Simulation summary

Pt4Zr4CN (C2/m) was studied in WC, where its density of states N(E) averaged over approximately EF ± 0.2 eV equals 0.911 states/eV per atom. Within HSE, CoNi₂CuSn₄ (P3m1, trigonal) (strained +3.38% in shear between [0001] and [112̄0]) is found to have a density of states N(E) averaged over approximately EF ± 0.2 eV of 0.416 states/eV per atom, an energy difference ΔE with respect to the unstrained lattice of 4.626 meV atom⁻¹ and a shear stress σs of 2.517 GPa. Sc₂TiZnN (P4/mmm, tetragonal) was studied in r²SCAN, where its E_form equals -1.05 eV per atom. Within LDA, manganese aluminum (Pm3̄m, cubic) (noncoplanar tetrahedral spin state) is found to have a V/N of 12.0 Å^3/atom. Within PBEsol+DMFT, ZrCrPt₆ (P4/mmm, tetragonal) (in the unit cell of VCrPt₆) is found to have a calculated E_gap of 0.00 eV. indium monoselenide (C2/m, monoclinic) ((100) in-plane biaxial strain of -1%) was studied in TASK (remark: doubtful), where its orientationally averaged effective hole mass (harmonic average) equals 0.365 m0. As measured, unstrained InSe (gamma-rhombohedral, R3m) has a hole mass of 0.17 m_e (along c, quoted measured value from earlier work). PdAgGa₂ (P4/mmm, tetragonal) was studied in LDA (remark: doubtful), where its ⟨vF⟩ equals 8.133 10⁵ m/s. NaYSSe (R3m, rhombohedral) was studied in GGA-PBEsol, where its B0 equals 45 GPa. MgHgZn₂Te₄ (Amm2, orthorhombic) (ε_biax = +2% in the (010) plane, all other strains zero) was studied in r²SCAN, where its calculated lowest direct band-gap energy E_dir equals 0.781 eV. Sc3SiS2 (Immm) (-1% biaxial strain in the (001) plane) was studied in HSE, where its V/N equals 18.3 Å^3/atom. ZrHf₃N₄ (Cmmm, orthorhombic) was studied in MACE-MPA-0 (machine-learned potential) (remark: without LO-TO splitting), where its maximum zone-center phonon frequency (no LO-TO splitting) equals 492 cm-1. LuWF₆ (Fm3̄m, cubic) was studied in GGA-PBEsol, where its B0 equals 98 GPa. CeLi₂In (P4/mmm, tetragonal) (33% unlike-species pairs, P4/mmm ordering) was studied in MS-PBEl (remark: doubtful: it includes the strain energy of another functional's geometry), where its total-energy difference E − E(ordered Fm3̄m) equals 184.5 meV atom⁻¹. Within GGA-PBEsol, HfCo₂Sn (P4₂/mmc, tetragonal) (magnetic ordering: ferromagnetic) is found to have a density of states N(E) averaged over approximately EF ± 0.4 eV of 0.781 states/eV per atom, an electron spin polarization in an energy window around EF of -15.01 % and a largest local magnetic moment (spin contribution) of 0.635 Bohr magnetons. C₇H₈S (P2₁, monoclinic) was studied in r2SCAN+D3(BJ), where its V/N equals 10.2 Å^3/atom. Ta₄CrW₃N₄ (I4mm, tetragonal) ((001) in-plane biaxial strain of -1.5%) was studied in GGA-PBEsol (remark: doubtful), where its energy difference ΔE with respect to the unstrained lattice equals 12.57 meV atom⁻¹. NbW₂Ge₂Si₄ (Fmm2, orthorhombic) was studied in PET-OMAD-S (machine-learned potential), where its GH equals 140.7 GPa, its VRH Young's modulus equals 337.6 GPa, its polycrystalline Poisson's ratio ν (Hill average) equals 0.200, its longitudinal acoustic velocity (polycrystalline average) equals 6.343 km s⁻¹, its aggregate shear-wave velocity VS equals 3.886 km s⁻¹ and its elastic Debye temperature θD equals 527.2 K. Na2SeS (P63mc) (+0.8% biaxial strain in the (10-10) plane) was studied in HSE, where its c lattice constant equals 10.61 Å, its calculated density equals 2.702 g cm⁻³, its nearest-neighbor distance averaged over all atoms equals 2.608 Å, its distance from sulfur to the closest atom in its first coordination shell equals 2.286 Å, its first-shell S bond distance (max.) equals 2.286 Å and its out-of-plane strain ε⊥ for the (101̄0) orientation equals -0.483 %. Co₄NiVS₈ (R3m, rhombohedral) ((0001) in-plane biaxial strain of +3%) was studied in r²SCAN, where its largest local magnetic moment (spin contribution) equals 2.215 Bohr magnetons, its energy difference ΔE with respect to the unstrained lattice equals 19.58 meV atom⁻¹ and its mean in-plane stress σ∥ (positive = tensile) equals 6.770 GPa. Within PET-OMat-S (machine-learned potential), FeAu₂In₂ (P3̄m1, trigonal) is found to have a V/N of 20.7 Å^3/atom. Within HSE, Sr₂HgAsSb (Cmc2₁, orthorhombic) (ε_biax = +1% in the (001) plane, all other strains zero) is found to have a calculated E_gap of 0.42 eV. Within HSE, RbNaZnSe₂ (C2/c, monoclinic) is found to have a calculated density of 3.759 g cm⁻³, a nearest-neighbor distance averaged over all atoms of 2.753 Å, an a-axis length of 8.641 Å, a length of lattice vector b of 12.12 Å, a c lattice constant of 6.800 Å and a ∠(a, c) of the conventional cell of 124.6 °. Within rSCAN, AlB₄NAs₄ (R3m, rhombohedral) (at 5 gigapascals) (remark: doubtful) is found to have a density of states N(E) averaged over approximately EF ± 0.2 eV of 0.093 states/eV per atom. HgZnSeTe (P1, triclinic) (58% unlike-species pairs, P1 ordering) was studied in MACE-MPA-0+D3(BJ) (machine-learned potential), where its aggregate shear-wave velocity VS equals 1.502 km s⁻¹ and its elastic Debye temperature θD equals 164.3 K. Cr3AlN2 (P63/mmc) (on the lattice of Ti3AlN2) was studied in r2SCAN+rVV10, where its magnetization M equals 1.33 Bohr magnetons per atom. Cr₂FeGaN (P4/mmm, tetragonal) ((001) in-plane biaxial strain of -1.2%) was studied in LDA, where its V/N equals 10.1 Å^3/atom. Within MVS, 4H-germanium (P6₃/mmc, hexagonal) (strained +4.5% in shear between [112̄0] and [11̄00]) is found to have a strong-absorption edge at α = 10 × 10⁴ cm⁻¹ of 2.334 eV, a k at 589 nm of 0.206, a 193 nm refractive index of 1.286 and a k at 193 nm of 2.837. In experiments on unstrained Ge (Fd-3m), the refractive index is 4 (rounded). Within revM11, C₇H₉NO₂S (P1, triclinic) ((100) in-plane biaxial strain of +1.5%) is found to have a calculated lowest direct band-gap energy E_dir of 10.62 eV. Within HSE12, Pr₂Zr₂O₅S₂ (I4/mmm, tetragonal) is found to have a largest local magnetic moment (spin contribution) of 1.905 Bohr magnetons. Zr₂HgAl (P4/mmm, tetragonal) was studied in SOGGA, where its elastic modulus C13 equals 96.90 GPa, its elastic modulus C33 equals 164.7 GPa, its elastic modulus C44 equals 90.94 GPa, its polycrystalline Poisson's ratio ν (Hill average) equals 0.311, its longitudinal acoustic velocity (polycrystalline average) equals 4.567 km s⁻¹ and its aggregate shear-wave velocity VS equals 2.391 km s⁻¹. Within HSE06+D3, CH₇P₇O₄ (Pc, monoclinic) ((100) in-plane biaxial strain of +2%) is found to have a calculated E_gap of 1.90 eV. RuPd₃Ni₂Si₃ (Amm2, orthorhombic) was studied in rVV10 (remark: doubtful: it includes the strain energy of another functional's geometry), where its E_form equals -0.45 eV per atom.